| formula | symmetry | system | experiment | theory | volume [Å³/atom] |
|---|---|---|---|---|---|
| Tl2AuNiSn2 | Pna21 | - | - | GGA-PBE | 24.3 |
| perovskite GdScO3 | - | [100] axis strained uniaxially by +1.5% | unstrained GdScO3 (Pnma): volume = 12.47 Å³/atom (diffraction) | GGA-PBE | 12.9 |
| PtNi3SiGe3 | Pm | (001) in-plane biaxial strain of -1% | - | MACE-MPA-0 (machine-learned potential) | 14.0 |
| Zr3Ta2Nb2N7 | R3m | - | - | GGA-PBE | 11.3 |